Simulation summary

Compound, Symmetry, Case, Method, Remark, Result, lab value
Sn6GaIn8, "R-3, No. 148", -, HISS, -, calculated bandgap energy 0.00 eV, -
RhFeBaAs2, "I-4m2, No. 119", "(100) face, slab thickness = 4.0 Å", r2SCAN+rVV10, -, calculated bandgap energy 0.00 eV, -
Fe4RuTi5, "P4/mmm, No. 123", "Hf-on-Ti substitution (site 1 of 3), 1 of 20 replaced", r2SCAN meta-GGA, -, electronic DOS in a window of about ±0.4 eV centered on the Fermi energy 0.323 states/eV per atom, -
Al5Co2Ti, "I4/mmm, No. 139", "Ru-on-Co substitution, 1 of 8 replaced", r2SCAN meta-GGA, -, electronic DOS in a window of about ±0.4 eV centered on the Fermi energy 0.454 states/eV per atom, -
Li2O, Pnma, "(001) surface, 11.7 Å film", EV93, -, conduction band minimum below the vacuum level 1.16 eV, -
Mg4Pt4ZnIn3, P-43m, -, PBEsol+SOC, doubtful: it includes the strain energy of another functional's geometry, "energy of mixing ΔE_mix (reference states: MgPtIn and MgPtZn, both in space group F-43m) 11.62 meV atom⁻¹", -
InNaSeTe, "Cc, No. 9", "Bi-on-Te substitution, 1 of 8 replaced", HLE16, -, net μ_spin per cell 0.996 μB; maximum site-projected spin moment 0.500 μB, -
C15 Co2Ti, "Fd-3m, No. 227", -, HSE03, -, electronic DOS in a window of about ±0.4 eV centered on the Fermi energy 0.976 states/eV per atom, -
TaNb6, I4/mmm, -, HSE06 hybrid DFT, -, electronic DOS in a window of about ±0.2 eV centered on the Fermi energy 1.253 states/eV per atom, -
Sc5SbTe4, "I4/m, No. 87", "(100) face, slab thickness = 9.2 Å", DFT-LDA, -, electronic DOS in a window of about ±0.2 eV centered on the Fermi energy 0.729 states/eV per atom, -
Zn3Hg2S4Se, "I-4m2, No. 119", "neutral Se-on-Hg antisite defect, 30-atom cell, μi = μi(pure element)", r2SCAN+SOC, doubtful: it includes the strain energy of another functional's geometry, E_form 2.15 eV, -
BaSe2S, P-421m, -, DFT (PBEsol), -, C33 56.64 GPa; C44 25.53 GPa; ν_VRH 0.257; polycrystalline longitudinal sound velocity 3.519 km s⁻¹; shear sound speed (polycrystalline) 2.013 km s⁻¹; Debye temperature ΘD from the average sound velocity 223.7 K, -
Y3As2Bi, P-3m1, -, DFT (PBEsol), -, electronic DOS in a window of about ±0.2 eV centered on the Fermi energy 0.240 states/eV per atom; arithmetic mean of the Voigt and Reuss shear moduli 42.36 GPa; isotropic Young's modulus in the Voigt–Reuss–Hill (VRH) scheme 106.9 GPa; C11 124.5 GPa; C12 39.26 GPa; C13 57.44 GPa, -
AlCdCuTe3, "Cm, No. 8", "(010) face, slab thickness = 8.7 Å", r2SCAN meta-GGA, -, surface energy 0.32 J/m², -
Zn5Ir4, "I4/mmm, No. 139", -, HSE06 hybrid DFT, -, electronic DOS in a window of about ±0.2 eV centered on the Fermi energy 0.409 states/eV per atom, -
MgCdZn2Te4, R3m, "(11-20) surface, 8.8 Å film", HSE06 hybrid DFT, -, conduction band minimum below the vacuum level 3.26 eV, -
Mn4AlGe, Pmc21, "Ga substituting for Al, 1 in 4", r2SCAN meta-GGA, "doubtful: the cells may differ in a second way, such as a distortion that only some of them made, so their differences needn't come from the stated change", electronic DOS in a window of about ±0.4 eV centered on the Fermi energy 0.572 states/eV per atom; spin polarisation in the vicinity of the Fermi level -33.98 %; net μ_spin per cell 53.85 μB; maximum site-projected spin moment 3.596 μB, -
ZrSr6O8, "Fm-3m, No. 225", -, HSE06 hybrid DFT, -, calculated widest band gap in the vicinity of the Fermi level 5.272 eV; calculated HOMO-LUMO gap 5.272 eV, -
Zr2SnWS6Se2, Cm, -, r2SCAN+rVV10, -, "electronic DOS in a window of about ±0.4 eV centered on the Fermi energy 0.349 states/eV per atom; energy of mixing ΔE_mix (reference states: ZrSnS3Se and ZrWS3Se, both in space group Pm) 2.721 meV atom⁻¹", -
ZnSe, "P42/mnm, No. 136", "(001) face, slab thickness = 12.0 Å", HSEsol, -, conduction band minimum below the vacuum level 3.54 eV, "ZnSe (cubic, F-43m): electron affinity 4.09 eV"
Al2TaHf3C2, "P3m1, No. 156", "Sc-on-Hf substitution (site 2 of 3), 1 of 12 replaced", r2SCAN+SOC, -, electronic DOS in a window of about ±0.4 eV centered on the Fermi energy 0.325 states/eV per atom, -
MoV, "Pmmn, No. 59", -, vdW-DF3-opt1, doubtful: it includes the strain energy of another functional's geometry, E_f -0.10 eV/atom, -
ilmenite-type NbLiO3, "R-3, No. 148", -, r2SCAN meta-GGA, -, lattice constant a 5.204 Å; lattice parameter c 14.17 Å, "a = 5.212, c = 14.356 Å (powder, Powder X-ray Rietveld refinement)"
La3GeN, -, "(100)-cut slab, about 10 Å thick, orientation given in the ordered crystal's axes, with lutetium in place of the outermost lanthanum", r2SCAN meta-GGA, -, electronic DOS in a window of about ±0.2 eV centered on the Fermi energy 0.626 states/eV per atom, -